r2SCAN meta-GGA run on MgCdSeTe (space group I212121), Al substituting for Mg, 10% Al finished: a-axis lattice constant = 6.283 Å, b-axis length = 6.287 Å, length of lattice vector c = 12.52 Å, avg. dopant–NN distance (4 neighbors) = 2.551 Å, relative change in mean atomic volume = 0.166 %
r2SCAN meta-GGA run on orthorhombic Cu2SnTe3 (space group Imm2, #44) finished: a-axis lattice constant = 4.362 Å, b-axis length = 12.98 Å, length of lattice vector c = 6.081 Å, mass density = 6.060 g/cm^3, mean nearest-neighbour (NN) spacing = 2.610 Å, minimum atomic pair distance r_min = 2.571 Å [measured: a = 4.274, b = 12.833 Å (powder XRD, on the paper's own axes); Cu2SnTe3 (cubic, F-43m): density = 6.29 g/cm³ (X-ray density, X-ray diffraction)]
r2SCAN meta-GGA run on Hg5Zn2Te7 (space group F222) finished: a-axis lattice constant = 6.429 Å, b-axis length = 6.432 Å, length of lattice vector c = 45.30 Å
r2SCAN meta-GGA run on Cd3Hg4ZnS8 (space group Pm) finished: a-axis lattice constant = 6.735 Å, b-axis length = 4.119 Å, length of lattice vector c = 14.36 Å
r2SCAN meta-GGA run on HfGaAl2 (space group I4/mmm) finished: a-axis lattice constant = 3.886 Å, length of lattice vector c = 9.007 Å
r2SCAN meta-GGA run on trigonal ordered Sn0.25Ge0.625Si0.125 (space group P3m1, #156), Sb-on-Sn substitution (next to 4 Ge), Sb doping level: 12.5% finished: a-axis lattice constant = 4.169 Å, length of lattice vector c = 13.59 Å, avg. dopant–NN distance (4 neighbors) = 2.665 Å, relative change in mean atomic volume = 0.605 %
r2SCAN meta-GGA run on Pb6SSe2Te3 (space group P3m1), Ga substituting for Pb (site 1 of 6), 1 in 18 finished: a-axis lattice constant = 4.470 Å, length of lattice vector c = 21.83 Å, avg. dopant–NN distance (6 neighbors) = 2.956 Å, relative change in mean atomic volume = -0.349 %
r2SCAN meta-GGA run on hexagonal Ti2ZnN (space group P63/mmc, #194), Al-on-Zn substitution, substituted fraction x = 1/8 finished: a-axis lattice constant = 3.004 Å, length of lattice vector c = 13.34 Å, avg. dopant–NN distance (12 neighbors) = 2.912 Å, relative change in mean atomic volume = 0.159 %
r2SCAN meta-GGA run on D019 WIr3 (space group P63/mmc), Pb substituting for W, 1 in 6 finished: a-axis lattice constant = 5.535 Å, length of lattice vector c = 4.435 Å, avg. dopant–NN distance (12 neighbors) = 2.817 Å, relative change in mean atomic volume = 1.841 %
DFT (PBEsol) run on Cs2In2As2S, (110)-oriented film, ~12 Å thick, indexed on the ordered crystal's axes finished: a-axis lattice constant = 7.530 Å, b-axis length = 8.125 Å, mean nearest-neighbour (NN) spacing = 2.786 Å, geometric thickness (center to center of the outermost atoms) = 11.79 Å
r2SCAN meta-GGA run on orthorhombic ordered PbSe0.75Te0.25 (space group Cmmm, #65), S-on-Te substitution, substituted fraction x = 1/4 finished: a-axis lattice constant = 8.811 Å, b-axis length = 12.47 Å, length of lattice vector c = 4.407 Å, avg. dopant–NN distance (6 neighbors) = 3.040 Å, relative change in mean atomic volume = -1.682 %
r2SCAN meta-GGA run on monoclinic Cu3Si (space group C2/m, #12) finished: a-axis lattice constant = 5.096 Å, b-axis length = 5.097 Å, length of lattice vector c = 7.592 Å
r2SCAN meta-GGA run on cubic Fr2VBr6 (space group Fm-3m, #225), Fe-on-vanadium substitution, substituted fraction x = 1/4 finished: a-axis lattice constant = 10.90 Å, avg. dopant–NN distance (6 neighbors) = 2.556 Å, relative change in mean atomic volume = 0.101 %
r2SCAN meta-GGA run on TaNbW4Mo2 (space group P-4m2) finished: a-axis lattice constant = 4.511 Å, length of lattice vector c = 6.383 Å
rVV10 run on tetragonal Eu3Bi2S4F4 (space group I4/mmm, #139) finished: a-axis lattice constant = 4.098 Å, length of lattice vector c = 32.32 Å, mass density = 6.595 g/cm^3, mean nearest-neighbour (NN) spacing = 2.603 Å, average spacing between neighboring layers = 16.16 Å [measured: a = 4.077, c = 32.433 Å (tetragonal 3244-type, 300 K, powder XRD)]
r2SCAN meta-GGA run on MoRu5 (space group P-6m2), Ni substituting for Ru (site 4 of 6), 3.33% Ni finished: a-axis lattice constant = 2.715 Å, length of lattice vector c = 25.90 Å, avg. dopant–NN distance (12 neighbors) = 2.691 Å, relative change in mean atomic volume = -0.526 %
r2SCAN meta-GGA run on RuRhCo3 (space group Cm) finished: a-axis lattice constant = 8.219 Å, b-axis length = 3.644 Å, length of lattice vector c = 5.818 Å, mass density = 10.20 g/cm^3, mean nearest-neighbour (NN) spacing = 2.556 Å, interaxial angle β in the conventional cell = 134.7 deg
r2SCAN meta-GGA run on monoclinic ordered Sn0.1875Ge0.4375Si0.375 (space group Cm, #8), Ga-on-Ge substitution (site 2 of 7), substituted fraction x = 1/14 finished: a-axis lattice constant = 26.87 Å, b-axis length = 4.033 Å, length of lattice vector c = 7.051 Å, avg. dopant–NN distance (4 neighbors) = 2.535 Å, relative change in mean atomic volume = -0.209 %
r2SCAN meta-GGA run on orthorhombic ordered LaPd2Ga1.5Al0.5 (space group C222, #21), Pt-on-Pd substitution (site 1 of 3), substituted fraction x = 1/12 finished: a-axis lattice constant = 5.956 Å, b-axis length = 6.485 Å, length of lattice vector c = 10.15 Å, avg. dopant–NN distance (4 neighbors) = 2.547 Å, relative change in mean atomic volume = -0.120 %
r2SCAN meta-GGA run on LaScFe2O6 (space group R3) finished: a-axis lattice constant = 5.420 Å, length of lattice vector c = 13.88 Å
r2SCAN meta-GGA run on tetragonal RhNi4Cu15 (space group P4/mmm, #123), Fe-on-Ni substitution (site 2 of 2), Fe doping level: 25% finished: a-axis lattice constant = 3.572 Å, length of lattice vector c = 17.98 Å, avg. dopant–NN distance (12 neighbors) = 2.550 Å, relative change in mean atomic volume = 1.198 %
DFT (PBEsol) run on rock-salt SrO, Pb-on-Sr substitution, substituted fraction x = 1/16 finished: a-axis lattice constant = 5.136 Å, avg. dopant–NN distance (6 neighbors) = 2.616 Å, relative change in mean atomic volume = 0.135 %
r2SCAN meta-GGA run on Sn3Ge13 (space group Cm), Ga substituting for Sn (site 1 of 3), 1 in 6 finished: a-axis lattice constant = 14.19 Å, b-axis length = 8.245 Å, length of lattice vector c = 7.137 Å, avg. dopant–NN distance (4 neighbors) = 2.481 Å, relative change in mean atomic volume = -1.728 %
HSE06 hybrid DFT run on orthorhombic LiH2AsOF6 (space group Imma, #74) finished: a-axis lattice constant = 7.549 Å, b-axis length = 10.55 Å, length of lattice vector c = 6.353 Å
r2SCAN meta-GGA run on A15 Nb3Pt (space group Pm-3n), Rh substituting for Pt, 1 in 8 finished: a-axis lattice constant = 5.168 Å, avg. dopant–NN distance (12 neighbors) = 2.877 Å, relative change in mean atomic volume = -0.173 %
r2SCAN meta-GGA run on In3AlAs2Sb2 (space group Pm) finished: a-axis lattice constant = 7.627 Å, b-axis length = 4.409 Å, length of lattice vector c = 7.659 Å
r2SCAN meta-GGA run on Hf2Si (space group I4/mcm), Rh substituting for Si, 1 in 8 finished: a-axis lattice constant = 6.540 Å, length of lattice vector c = 5.229 Å, avg. dopant–NN distance (10 neighbors) = 2.763 Å, relative change in mean atomic volume = 0.583 %
HSE06 hybrid DFT run on Pb4SnSe2Te3 (space group I4mm) finished: a-axis lattice constant = 4.494 Å, length of lattice vector c = 32.03 Å, mass density = 7.642 g/cm^3, mean nearest-neighbour (NN) spacing = 3.031 Å, minimum atomic pair distance r_min = 2.937 Å
r2SCAN meta-GGA run on Ni7Cu5 (space group Pmm2) finished: a-axis lattice constant = 2.478 Å, b-axis length = 7.472 Å, length of lattice vector c = 7.033 Å, mass density = 9.291 g/cm^3, mean nearest-neighbour (NN) spacing = 2.450 Å, mean Cu–neighbor distance (12 nearest neighbors) = 2.496 Å
r2SCAN meta-GGA run on tetragonal Ir2AuSi2 (space group I4/mmm, #139), As-on-Si substitution, substituted fraction x = 1/18 finished: a-axis lattice constant = 3.676 Å, length of lattice vector c = 11.38 Å, avg. dopant–NN distance (8 neighbors) = 2.518 Å, relative change in mean atomic volume = 0.410 %
r2SCAN meta-GGA run on γ-Si3N4 (space group Fd-3m, #227), Rh-on-Si substitution (4-fold site), Rh doping level: 16.7% finished: a-axis lattice constant = 7.902 Å, avg. dopant–NN distance (4 neighbors) = 1.930 Å, relative change in mean atomic volume = 6.808 %
r2SCAN meta-GGA run on monoclinic RhPt2Bi4 (space group C2/m, #12) finished: a-axis lattice constant = 13.29 Å, b-axis length = 4.173 Å, length of lattice vector c = 7.131 Å, mass density = 13.00 g/cm^3, mean nearest-neighbour (NN) spacing = 2.770 Å, interaxial angle β in the conventional cell = 120.9 deg